Calculated properties

crystal	symmetry	case	functional	remark	bulk modulus [GPa]	measured
chalcopyrite silver gallium sulfide	-	-	GGA-PBE	-	61	bulk modulus = 60 GPa (give or take 8, by high-pressure x-ray diffraction)
rock-salt lithium chloride	Fm3̄m, No. 225	-	r2SCAN+rVV10	-	37	bulk modulus = 29.8 GPa (rocksalt, 293 K)
Mg2Pb	Fm-3m	-	GGA-PBEsol	-	39	bulk modulus = 38.6 GPa (Voigt average from measured stiffnesses)
chalcopyrite cadmium germanium arsenide	I4̄2d, No. 122	-	revPBE+D3	-	61	bulk modulus = 69.7 GPa
stibnite Sb2S3	Pnma	on the r2SCAN+rVV10 structure	RPA	Reuss's bound; only a stand-in for this quantity	26	bulk modulus = 27.2 GPa (300 K, synchrotron powder XRD)
BaMn2P2	I4/mmm	-	r²SCAN	-	55	-
orthorhombic Ca1 O3 Pt1	Cmcm, No. 63	-	optB88-vdW	-	158	-
Cr2O3	R-3c	-	LDA, Reuss's bound, as under hydrostatic pressure	-	217	bulk modulus = 231 GPa (powder, X-ray diffraction under hydrostatic compression)
bixbyite indium oxide	Ia3̄, No. 206	-	r2SCAN+D3	-	173	bulk modulus = 184 GPa (powder, synchrotron XRD in diamond anvil cell at room temperature)
AlSb	F-43m	-	r2SCANh	-	57	bulk modulus = 59.4 GPa (300 K)
fcc copper	-	-	vdW-DF2	-	102	bulk modulus = 140 GPa (fcc)
calcium magnesium metasilicate diopside	-	-	r2SCAN+D3	-	121	bulk modulus = 104.1 GPa (monoclinic clinopyroxene, single crystal, 300 K, single-crystal XRD in diamond anvil cell)
alpha-strontium phosphate	-	-	RPBE	-	64	bulk modulus = 89.5 GPa (powder, room-temperature synchrotron XRD in multianvil press to 20 GPa)
211 MAX phase vanadium aluminum carbide	-	-	GGA-PBEsol	-	184	bulk modulus = 152 GPa (sound velocities)
NH4Cl	P-43m	-	vdW-DF2	-	24	NH4Cl (solid, Pm-3m): bulk modulus = 19.7 GPa
H-phase Ti₂AlN	-	-	HSE	-	176	bulk modulus = 169 GPa (powder, synchrotron X-ray diffraction in a diamond anvil cell to about 50 GPa)